Calculated properties

* CrAu4 in I4/m, no spin: rSCAN (remark: doubtful) density of states within about 0.4 eV of the Fermi energy 1.367 states/eV per atom
* bismuth ferrite in R3m, under 2.5 GPa: GGA-PBEsol (remark: doubtful) total magnetic moment per atom 0.5 μB/atom [observed: BiFeO3 (perovskite): saturation moment per atom 0.01 μB (in a saturating field, 5 K, weak ferromagnetism of canted antiferromagnet, epitaxial film, SQUID magnetometry)]
* rock-salt titanium nitride in Fm-3m: PBE+rVV10L atomic volume 10 Å³ per atom [observed: volume 9.51 Å³/atom (diffraction)]
* tungsten molybdenum selenide (WMoSe4), sheet: GGA-PBEsol conduction band minimum below the vacuum level 5.0 eV
* NaYF4 in R-3m: GGA-PBEsol minimum optical phonon frequency ω_min at the Γ point (imaginary modes negative) 104.5 cm⁻¹, average high-frequency dielectric constant 2.226, orientationally averaged refractive index in the long-wavelength limit 1.492, birefringence (n_e − n_o) 0.007
* chromium hafnium nitride (CrHfN2) in P4/mmm: PET-OMat-S (machine-learned potential) atomic volume 11 Å³ per atom
* GaAlPSb in Pmm2: HSEsol (remark: doubtful: the step to a band edge, which was taken from another method's bands, may not hold here) computed bandgap energy 0.9 eV
* intermetallic Ag4PdCuSn2 in Pm, (001)-plane biaxial strain: +0.75%: GGA-PBEsol first-shell Sn bond distance (max.) 3.022 Å, strain component in the direction normal to (001) -0.856 %
* Mo4Se3Te5 in Pm, (001)-plane biaxial strain: -1%: HSE06@PBE computed bandgap energy 1.2 eV
* lead zirconium tin oxide (Pb2ZrSnO6) in Pmm2, (010)-plane biaxial strain: +3.6%: GGA-PBEsol m_e* 0.56 m_0
* PNbSe4 in Cmmm: PET-OMat-S (machine-learned potential) atomic volume 24 Å³ per atom
* TaSiC2 in P3m1, (0001)-plane biaxial strain: -1%: PET-OMat-S (machine-learned potential) atomic volume 12 Å³ per atom
* AlNO4 in P63mc: GGA-PBEsol atomic volume 15 Å³ per atom
* fluorite-type PtGa2 in Fm-3m: PET-OMat-S (machine-learned potential) G_Hill 19.68 GPa, Young's modulus (Voigt–Reuss–Hill average) 55.13 GPa, single-crystal elastic constant C11 114.2 GPa, single-crystal elastic constant C12 81.93 GPa, single-crystal elastic constant C44 22.46 GPa, isotropic Poisson ratio (VRH) 0.401
* SnReS3Se in P3m1, -1.2% [0001] uniaxial strain: PBE+D3(BJ) unit-cell edge length a 3.443 Å, cell length c 11.70 Å, D_calc 6.637 g/cc, average nearest-neighbor distance ⟨d_NN⟩ 2.519 Å, shortest bond length from Sn to its first coordination sphere 2.567 Å, first-shell Sn bond distance (max.) 2.689 Å
* hexagonal gallium nitride: GGA-PBEsol atomic volume 11 Å³ per atom [observed: volume 11.52 Å³/atom (diffraction)]
* MnSnO3 in R3c, -1% biaxial strain in the (0001) plane: GGA-PBEsol total magnetic moment per atom 0.0 μB/atom
* Al4PSb2As in Pmm2: GGA-PBEsol minimum optical phonon frequency ω_min at the Γ point (imaginary modes negative) 60.00 cm⁻¹
* Bi2Sb2Se3Te3 in Pm, [100], [010] shear strain component = +4.5%: DFT-LDA strain energy E_s 5.911 meV/atom, stress in shear 1.433 GPa
* SnSe in P63/mmc: rev-vdW-DF2 D_calc 5.929 g/cc, average nearest-neighbor distance ⟨d_NN⟩ 3.034 Å, unit-cell edge length a 4.123 Å, cell length c 7.522 Å, minimum nearest-neighbour distance for Sn 3.034 Å [observed: SnSe (Pnma): density 6.18 g/cm³ (theoretical (fully dense) density)]
* Cs4TiGeCl12 in R-3m: r2SCAN+D3(BJ) computed bandgap energy 2.6 eV
* La2O2Se in P-3m1, +1% uniaxial strain along [0001]: HSE06@PBE computed bandgap energy 3.6 eV
* trigonal iridium ditelluride: DFT-LDA atomic volume 24 Å³ per atom [observed: IrTe2 (C2): volume 23.77 Å³/atom (100 K, diffraction)]
* wurtzite aluminum nitride in P63mc, (0001)-plane biaxial strain: +2.4%: HSE06@PBE computed minimum direct band gap 5.017 eV [observed: unstrained AlN (2H, P63mc): band gap 6.2 eV (direct)]
* ruthenium iridium silicide (RuIrSi4) in R-3m: PET-MAD-S 1.6 (machine-learned potential) (remark: doubtful: it relaxed to a cell whose proportions differ from the given one's by over 8%) atomic volume 15 Å³ per atom
* indium gallium aluminum selenide (InGa2AlSe6) in Cm: HSE06@PBE computed bandgap energy 1.0 eV
* CSi11 in P3m1: GGA-PBE formation enthalpy 0.2 eV per atom
* β-ferrous sulfate, +3% [001] uniaxial strain: GGA-PBEsol first-shell S bond distance (max.) 1.513 Å, average Poisson strain -0.859 %
* zinc-blende GaAs in F-43m, -1% biaxial strain in the (001) plane: MACE-MPA-0 (machine-learned potential) (remark: without LO-TO splitting) highest optical phonon frequency at Γ 251 cm⁻¹ [observed: unstrained GaAs (F-43m): highest zone-centre phonon 269 cm⁻¹ (far-infrared ellipsometry)]
* TeMoO6, sheet: GGA-PBEsol (remark: doubtful) conduction band minimum below the vacuum level 8.0 eV
* TaSe2 in P63/mmc, at 2 GPa: PBE+D3(BJ) product of resistivity and electron mean free path along the c direction 41.76 10⁻¹⁶ Ω m²
* boron nitride in Fmm2, -3% [001] uniaxial strain: rev-vdW-DF2 strain energy E_s 22.07 meV/atom, σ (uniaxial, tension positive) -26.47 GPa